Computed values

formula, symmetry, case, theory, remark, atomic volume [Å³ per atom], lab value
layered hexagonal AlN, P63/mmc, started as P63/mmc, SCAN, -, 9.6, AlN (P63mc): volume 10.43 Å³/atom (diffraction)
CdI2-type MgBr2, P-3m1, +1% biaxial strain in the (0001) plane, LDA, -, 25.3, -
ordered PtGe0.5Si0.5, "Pmc2_1, #26", -, PBEsol, -, 15.6, -
K2SBr3I3, "R3m, #160", -, PBE, -, 37.6, -
ordered SnS0.5Te0.5, "P4/mmm, #123", -, CHGNet 0.3.0 (machine-learned potential), -, 28.6, -
Er2Fe3Ge5, Ibam, -, PBE, -, 16.1, -
NbLuO4, "Cmmm, #65", -, PBEsol, -, 12.6, -
PbMnSTe, "R3m, #160", -, MACE-MPA-0 (machine-learned potential), not the ground state; doubtful: it relaxed to a cell whose proportions differ from the given one's by over 8%, 33.8, -